{"compound": "kotoite (magnesium orthoborate)", "method": "r²SCAN+rVV10", "static dielectric constant κ": 7.0, "expt.": "static permittivity = 7.2 (ceramic, at 16 GHz)"}
{"compound": "zirconium triselenide", "space_group": "P21/m, No. 11", "method": "DFT-PBE", "static dielectric constant κ": 12.8}
{"compound": "chalcopyrite copper gallium disulfide", "space_group": "I-42d, No. 122", "method": "DFT (r2SCAN)", "static dielectric constant κ": 9.8, "expt.": "static permittivity = 7.6"}
{"compound": "Ni3(BO3)2", "space_group": "Pnnm", "method": "DFT (LDA)", "static dielectric constant κ": 13.0}
{"compound": "barium nickel tantalate", "space_group": "P-3m1, No. 164", "method": "HSE06+D3", "static dielectric constant κ": 23.1, "expt.": "static permittivity = 23 (perovskite, ceramic, microwave frequency)"}
{"compound": "spinel cadmium chromium sulfide", "method": "hybrid DFT (HSE06)", "static dielectric constant κ": 10.2, "expt.": "static permittivity = 9.79 (spinel, 300 K)"}
{"compound": "wolframite-type manganese molybdate", "method": "r²SCAN+D3, with HSE06's ε∞", "remark": "D3 may have made this false", "static dielectric constant κ": 17.5, "expt.": "MnMoO4 (C2/m): static permittivity = 9.32 (polycrystal, 97% dense, microwave dielectric measurement)"}
{"compound": "rock-salt strontium selenide", "space_group": "Fm-3m, No. 225", "method": "DFT-PBE", "static dielectric constant κ": 11.9, "expt.": "static permittivity = 8.5"}
{"compound": "fluorite cerium dioxide", "method": "RPBE", "static dielectric constant κ": 35.1, "expt.": "static permittivity = 21"}
{"compound": "tetragonal PWO", "method": "r²SCAN0", "static dielectric constant κ": 26.2, "expt.": "static permittivity = 21.4 (ceramic, microwave frequency)"}
{"compound": "Li2SO4·H2O", "space_group": "P21", "method": "RPBE", "static dielectric constant κ": 5.6, "expt.": "static permittivity = 5.6 (298 K, component eps11)"}
{"compound": "strontium thiogallate", "space_group": "Fddd, No. 70", "method": "HSEsol", "static dielectric constant κ": 8.5, "expt.": "static permittivity = 14 (orthorhombic)"}
{"compound": "alpha-bismuth(III) telluride", "method": "revPBE", "remark": "it relaxed far from the starting structure", "static dielectric constant κ": 48.1, "expt.": "static permittivity = 360 (in the basal plane, 298 K, free-carrier (Drude) part separated, infrared reflectance oscillator fit)"}
{"compound": "BaHo2ZnO5", "space_group": "Pnma, No. 62", "method": "HSEsol", "static dielectric constant κ": 18.1, "expt.": "static permittivity = 17.2 (ceramic, at 9.8 GHz)"}
{"compound": "sodium ditungstate", "space_group": "Cmce, No. 64", "method": "r²SCAN+D3", "static dielectric constant κ": 8.5, "expt.": "static permittivity = 8.1 (ceramic, microwave frequency)"}
{"compound": "copper metaborate CuB2O4", "method": "r²SCAN, with HSE06's ε∞", "static dielectric constant κ": 5.9, "expt.": "static permittivity = 5.3 (tetragonal, ceramic, 293 K, terahertz time domain spectroscopy)"}
{"compound": "diopside (calcium magnesium metasilicate)", "method": "DFT (LDA)", "static dielectric constant κ": 8.3, "expt.": "static permittivity = 10 (diopside)"}
{"compound": "Zn2Te3O8", "space_group": "C2/c", "method": "DFT (r2SCAN)", "static dielectric constant κ": 17.0, "expt.": "static permittivity = 16.2 (monoclinic, ceramic, microwave)"}
{"compound": "Cr2O3", "space_group": "R-3c", "method": "DFT (LDA)", "static dielectric constant κ": 20.3, "expt.": "static permittivity = 11.8"}
{"compound": "ilmenite NiTiO3", "space_group": "R-3", "method": "B3LYP", "static dielectric constant κ": 20.4, "expt.": "static permittivity = 14.83 (powder, 0 K, capacitance at 1 kHz)"}
{"compound": "α-KNO3", "space_group": "Pnma", "method": "PBE0", "static dielectric constant κ": 4.7, "expt.": "static permittivity = 4.37 (powder, 293 K, radio-frequency dielectric measurement)"}
{"compound": "spinel Mn ferrite", "space_group": "Fd-3m, No. 227", "method": "hybrid DFT (HSE06)", "static dielectric constant κ": 18.0, "expt.": "static permittivity = 15 (jacobsite, mineral, radio to microwave frequency)"}
{"compound": "zircon-type yttrium orthovanadate", "method": "PBE+D3", "static dielectric constant κ": 12.0, "expt.": "static permittivity = 9.9 (polycrystal, microwave dielectric measurement)"}
{"compound": "rock-salt silver(I) chloride", "method": "r²SCAN+D3", "static dielectric constant κ": 10.1, "expt.": "static permittivity = 11.2 (298 K)"}
{"compound": "BaFeF4", "space_group": "Cmc21", "method": "revPBE", "static dielectric constant κ": 15.8}
{"compound": "Bi4O3(BO3)2", "space_group": "P21/c, No. 14", "method": "PBE+D3", "static dielectric constant κ": 35.2}
{"compound": "seligmannite PbCuAsS3", "method": "r²SCAN+D4", "static dielectric constant κ": 18.8, "expt.": "static permittivity = 40 (seligmannite, 295 K, at 2 GHz)"}
{"compound": "CaTe2O5", "space_group": "P21/c, No. 14", "method": "BLYP", "static dielectric constant κ": 12.4, "expt.": "CaTe2O5 (phase not stated): static permittivity = 19.3 (ceramic, at 10 GHz)"}
{"compound": "cubic gallium antimonide", "method": "r²SCAN+D3", "static dielectric constant κ": 16.2, "expt.": "static permittivity = 15.7 (zincblende, 298 K)"}
{"compound": "delafossite CuAlO2", "space_group": "R-3m", "method": "hybrid DFT (HSE06)", "static dielectric constant κ": 8.4, "expt.": "static permittivity = 5.5 (single crystal, along c, polarized infrared reflectance)"}
{"compound": "galena (lead(II) sulfide)", "method": "revPBE+D3", "static dielectric constant κ": 114.0, "expt.": "static permittivity = 169 (rock salt)"}
{"compound": "dolomite CaMg(CO3)2", "space_group": "R-3", "method": "DFT (r2SCAN)", "static dielectric constant κ": 7.5, "expt.": "static permittivity = 6.8 (dolomite, mean value for natural mineral)"}